Computed values

| Formula | Symmetry | Case | Theory | Remark | Result | experiment |
|---|---|---|---|---|---|---|
| KYF4 | R-3m | (11-20) surface, 7.9 Å film | LDA | - | electron affinity (EA) 1.01 eV | - |
| TlVO3 (thallium metavanadate) | R-3 | - | PBEsol+U | doubtful | conduction-band effective mass 3.86 m₀ | - |
| GeSi2O6 | C2 | - | PBEsol | - | computed band gap 4.68 eV | - |
| Sr2TiSnO6 | I4/m | (100)-oriented surface, 5.6 Å thick film | PBEsol | - | E_surf 0.99 J/m2 | - |
| WMoS4 | Pm | sheet, 2 layers | PBE+D3(BJ) | - | computed band gap 1.21 eV | WMoS4 (alloy, P63/mmc): optical gap = 1.87 eV (1 layer, reflectance contrast at room temperature) |
| GaAl2As2P | P3m1 | neutral point defect P_Ga, 24-atom supercell | r2SCAN | - | computed largest energy gap near the Fermi level 0.327 eV; computed E_LUMO − E_HOMO 0.000 eV | - |
| altaite (lead telluride) | - | (001)-oriented surface, 12.9 Å thick film | PBEsol | - | average nearest-neighbor distance 3.049 angstrom; film thickness (nucleus to nucleus) 9.747 angstrom; smallest interatomic separation 3.030 angstrom | - |
| γ-copper(I) iodide | F-43m | neutral point defect I_i, I-rich limit, 32-atom supercell | r2SCAN | - | ΔEf 2.46 eV | - |
| InB2P3 | Imm2 | (100) surface, 3.4 Å film | PBEsol | - | electron affinity (EA) 4.02 eV | - |
| B2NP | P3m1 | (11-20) surface, 4.3 Å film | HSE06@PBE | - | E_vac − E_VBM 5.87 eV | - |
| Nb2WMo2 | I4/mmm | - | PBE | - | length of lattice vector a 3.208 angstrom; lattice parameter c 16.20 angstrom; ρ_calc 11.19 g/cm³; average nearest-neighbor distance 2.769 angstrom; smallest interatomic separation 2.761 angstrom | - |
| BaSbCl | Cc | (010) surface, 5.3 Å film | PBE | doubtful: the cells may differ in a second way, such as a distortion that only some of them made, so their differences needn't come from the stated change | E_surf -0.19 J/m2 | - |